DFT results

NbZn2Al in No. 123 by r²SCAN → volume 15.0 Å³ per atom
wurtzite SiC, Be replacing Si (Be_Si) by the study of a defect (r²SCAN, against HSE06's band edges) → defect's formation energy in mid-gap, under the growth that favours it 2.48 eV
HfTi2C3 in No. 71, Cl at an interstitial site (Cl_i) by r²SCAN (remark: with one C atom pushed out of its site, with the framework broken) → binding energy of one added Cl atom -3.20 eV
LuTiO3Br in No. 12 by r²SCAN → magnetic moment 0.00 μB per atom
CsNi2Se2 in No. 12, no spin by r²SCAN+rVV10 → computed band gap 0.00 eV; vs expt.: CsNi2Se2 (I4/mmm): band gap = 0 eV (metallic, no gap)
NdRh2Si2 in I4/mmm, (001) surface by RPBE → adsorption energy of H by RPBE -0.17 eV, adsorption energy of CO by RPBE -1.364 eV, adsorption energy of H less that of CO by RPBE 1.20 eV
Hf2ZrNi4Si4 in No. 71, P at an interstitial site (P_i) by r²SCAN → volume that one added P atom takes up 18.0 Å³, change of the cell's net moment with one P atom added 0.00 μB
Zr3WN6 in No. 45 by HSE → computed band gap 2.43 eV
CaPb3Te4 in No. 221, elements: metals by r²SCAN → energy of the cheapest swap of two unlike atoms 0.16 eV
Sr3Zn4Ge4 (017) surface in No. 71 by r²SCAN+rVV10 → work function 3.65 eV
Hf15WO32 in No. 1 by r²SCAN (remark: the magnetic order is undecided) → largest atomic moment 0.89 μB, magnetisation 0.04 T, lead of parallel spins over the best other order 0.0 meV per magnetic atom
PbSe2 in No. 140 by GGA-PBEsol → formation energy -0.32 eV per atom
Zn6Ti36PN23 in No. 8, no spin by r²SCAN → formation energy -1.48 eV per atom
Sr3Ga2N4 in Pnna by r²SCAN → shear modulus 44 GPa, Young's modulus 114 GPa
chalcopyrite LiInTe2 by HSE → computed least direct gap 2.24 eV, computed band gap with spin-orbit coupling 1.96 eV; vs expt.: band gap = 1.46 eV (chalcopyrite)
CaLaAlO4 in No. 107 by HSEsol → computed least direct gap 4.88 eV, density 5.45 g/cm³, energy above competing phases 31 meV/atom
SrNi2Pt3 (10-10) surface in No. 191 by r²SCAN → surface energy 1.69 J/m²
MgNi3O4 in No. 221 by r²SCAN+U → volume 9.2 Å³ per atom
Sc5In (010) surface in No. 65 by RPBE → adsorption energy of N by RPBE -3.48 eV
LaGaAl in No. 109 by r²SCAN → bulk modulus 70 GPa
Cd2SnSiP4 in I-4, (103) surface by r²SCAN+rVV10 → surface energy 0.96 J/m²
ZnGaSnSb3 in No. 20 by r²SCAN+rVV10 → magnetic moment 0.00 μB per atom
Zn15Be16SnTe32 in No. 119 by HSE → volume 25.9 Å³ per atom
SrSn3Se4 in No. 166 by HSE → computed band gap 0.45 eV
Ag2HgSiTe2Se2 in No. 5 by HSE06+D3 → volume 26.9 Å³ per atom
SnGe2Si in No. 122, Al replacing Ge (Al_Ge) by the study of a defect (r²SCAN, against HSE06's band edges) → defect's formation energy in mid-gap, under the growth that favours it 0.24 eV
Fe3AlSi2 in No. 164 by r²SCAN → volume 10.5 Å³ per atom
Ga3AlP4 in No. 121, neutral vacant Ga site (Va_Ga), Ga-rich by r²SCAN → formation energy 4.84 eV
ZrV2O6 in Cm, (110) surface by r²SCAN+U (remark: perhaps lowered by a distortion) → surface energy 0.84 J/m²
Ti2CAs in No. 194 by r²SCAN → density 5.72 g/cm³, energy above competing phases 14 meV/atom, cohesive energy 5.97 eV/atom, states at Fermi level 0.64 per eV per atom
antiperovskite Sr3GeO in No. 62 by HSE → computed band gap 0.78 eV
Ga2GeS in No. 122 by DD-r²SCANH with spin-orbit coupling → computed band gap 1.59 eV